| compound | space group | method | remark | calculated band gap with spin-orbit coupling [eV] | experiment |
|---|---|---|---|---|---|
| Ag₂Ga₂Bi | P4/mbm | r2SCAN | - | 0.00 | - |
| Cr2PdPt9 | P4/mmm | r2SCAN | - | 0.00 | - |
| Sc₅Al₂Bi | I4/mcm | r2SCAN | - | 0.00 | - |
| ScAl₇N₈ | Cm | HSE06 | - | 5.34 | - |
| NiIr4Ga5 | P4/mmm | r2SCAN | - | 0.00 | - |
| BaCePb | P4/nmm | r2SCAN | - | 0.00 | - |
| Pd₃SbAs | C2/m | HSE06 | - | 0.00 | - |
| LaAgPb | P6₃mc | HSE06 | - | 0.00 | - |
| La₃Te₂S₂ | C2/m | r2SCAN+rVV10 | - | 0.00 | - |
| YbPtGe | Pnma | r2SCAN | - | 0.00 | band gap = 0 eV (a metal, no gap) |
| Nd₅Sb₃ | P6₃/mcm | r2SCAN+rVV10 | 4f levels left out | 0.00 | - |
| Hf₅Te₈ | C2/m | r2SCAN+rVV10 | - | 0.00 | - |